First-principles data

HSE06 run on orthorhombic Co2NbNi2Rh in #44 (remark: doubtful) finished: V/N = 12.6 A^3/atom
r2SCAN+SOC run on orthorhombic AlHf2N in #71 finished: enthalpy of formation = -0.78 eV per atom
PBEsol run on tetragonal Al2Co3W in #123 finished: N(E) within ~0.2 eV of E_F = 0.461 states/eV per atom, G_VRH = 142.9 GPa, modulus of elasticity (Hill average) = 355.4 GPa, elastic modulus C11 = 425.8 GPa, elastic modulus C12 = 122.5 GPa, elastic modulus C13 = 159.4 GPa
bond-order (force field) run on hexagonal ZnTe (zinc telluride) in #181 (remark: doubtful: it relaxed to a cell whose proportions differ from the given one's by over 8%; without LO-TO splitting) finished: maximum zone-center phonon frequency (no LO-TO splitting) = 252 1/cm; vs experiment: ZnTe (zinc blende, F-43m): highest zone-centre phonon 177 cm⁻¹ (single crystal, 300 K, off-resonance Raman)
HSE06 run on tetragonal OScZr in #129 finished: V/N = 15.2 A^3/atom
r2SCAN run on černýite (copper cadmium tin sulphide), +3.6% uniaxial strain along [100] finished: lowest Γ-point phonon frequency excluding acoustic modes (imaginary reported as negative) = 57.93 1/cm
HSE06 run on NbVMo2 in Fm-3m (remark: without LO-TO splitting) finished: maximum zone-center phonon frequency (no LO-TO splitting) = 284 1/cm
DD-r2SCANH+SOC run on triclinic O12Pb5Sn3 in #1 finished: calculated direct band gap = 2.117 eV
r2SCANh run on monoclinic AlLiO8Se2 in #12 finished: calculated direct band gap = 4.970 eV
PBEsol run on tetragonal SiTi3Zn2 in #123 finished: incompressibility = 128 GPa
SOGGA run on YInS2 in R-3m finished: calculated direct band gap = 1.477 eV
PBEsol run on rhombohedral CoLa2Sn in #160, +0.8% biaxial strain in the (11-20) plane finished: lowest Γ-point phonon frequency excluding acoustic modes (imaginary reported as negative) = 79.91 1/cm